vdW-DF2 run on BiSbS3 (No. 12), two-dimensional crystal, number of layers: 2 finished: electron affinity = 5.54 eV
rev-vdW-DF2 run on (100) Cd3Zn3S4Se2 surface (No. 5), 6.0-Å-thick slab finished: electron affinity = 4.20 eV
PBEsol+D3 run on (11-20) Mg2Cd3Te5 surface (No. 160), 9.2-Å-thick slab finished: electron affinity = 3.62 eV
DFT-r2SCAN run on AcOBr (P4/nmm), (100) surface, 10.7 Å film finished: electron affinity = 1.26 eV
WC run on GeSe (R-3m), sheet, 2 layers finished: electron affinity = 4.13 eV; vs expt.: GeSe (Pnma): electron affinity 4.27 eV (ionisation energy less the band gap)
DFT-r2SCAN run on (010) wurtzite-derived orthorhombic zinc tin nitride surface (No. 33), 10.1-Å-thick slab finished: electron affinity = 4.93 eV
DFT-HSE06 run on (001) TlTaSe3 surface (No. 62), 22.1-Å-thick slab finished: electron affinity = 4.59 eV
DFT-r2SCAN run on Cs2Rh2NiS4 (Fmmm), (110) surface, 5.1 Å film (remark: doubtful) finished: electron affinity = 2.95 eV
DFT-PBEsol run on ScAlN2, (001)-oriented film, approximately 8 Å thick, {100} in cubic notation, with indium replacing the outermost scandium finished: electron affinity = 2.47 eV
DFT-r2SCAN run on (101) LuLF surface (No. 88), 9.2-Å-thick slab finished: electron affinity = 1.27 eV
rVV10 run on BiSb2GaTe6 (P1), sheet, 2 layers finished: electron affinity = 4.71 eV
DFT-HSE06 run on BaCaSi (Pnma), (010) surface, 7.5 Å film finished: electron affinity = 2.51 eV
DFT-HSE06 run on (110) CaYIr surface (No. 216), 7.1-Å-thick slab finished: electron affinity = 3.05 eV
DFT-HSE06 run on (010) In5PAs4 surface (No. 44), 10.7-Å-thick slab finished: electron affinity = 3.89 eV
HSEsol run on (010) CuGa2AsSe2 surface (No. 36), 3.4-Å-thick slab finished: electron affinity = 3.38 eV
MS0 run on ZrS2, Se substituting for S in a sheet, 5.56% Se (remark: doubtful: the result may have an error that comes from the set-up or the analysis) finished: electron affinity = 5.09 eV
MVS run on (010) Fe2Nb2O7 surface (No. 12), 8.1-Å-thick slab finished: electron affinity = 3.91 eV
DFT-HSE06 run on SrTeO4 (P2/c), (010) surface, 6.0 Å film finished: electron affinity = 2.62 eV
DFT-PBEsol run on strontium molybdate(VI) (No. 14), (001)-oriented surface, 10.5-Å-thick slab (remark: doubtful: the cell isn't fully relaxed) finished: electron affinity = 3.35 eV
DFT-HSE06 run on (11-20) BeZn3S2Se2 surface (No. 160), 3.8-Å-thick slab finished: electron affinity = 2.77 eV
HSE12s run on NiTa2S6 (C2/m), sheet, 1 layer (remark: doubtful) finished: electron affinity = 5.66 eV
DFT-PBEsol run on uranyl metaborate, two-dimensional crystal finished: electron affinity = 5.43 eV
r2SCAN+rVV10 run on (11-20) SrAg2Te2 surface (No. 164), 11.6-Å-thick slab finished: electron affinity = 2.96 eV
DFT-r2SCAN run on VMoTaO6 (P-421m), (100) surface, 4.8 Å film finished: electron affinity = 4.72 eV
DFT-HSE06 run on WMoS2Se2, N substituting for S (next to 2 Mo and 1 W) in a sheet, 1 in 12 (remark: doubtful) finished: electron affinity = 4.72 eV
sX-LDA run on (11-20) LaAuAsH surface (No. 156), 6.5-Å-thick slab finished: electron affinity = 4.02 eV
DFT-HSE06 run on (110) cesium sodium iron chloride double perovskite surface (No. 225), 14.5-Å-thick slab finished: electron affinity = 4.70 eV
DFT-PBEsol run on (10-11) BaMg2P2O8 surface (No. 147), 4.0-Å-thick slab finished: electron affinity = 2.21 eV
HISS run on (010) zinc tungsten oxide surface (No. 14), 7.0-Å-thick slab finished: electron affinity = 4.80 eV
DFT-HSE06 run on Mg3N2 (R-3c), (11-20) surface, 5.4 Å film finished: electron affinity = 2.20 eV
DFT-HSE06 run on zinc indium selenide, two-dimensional crystal (remark: doubtful) finished: electron affinity = 6.51 eV
vdW-DF run on (100) In2Al3P2As3 surface (No. 5), 9.1-Å-thick slab finished: electron affinity = 3.33 eV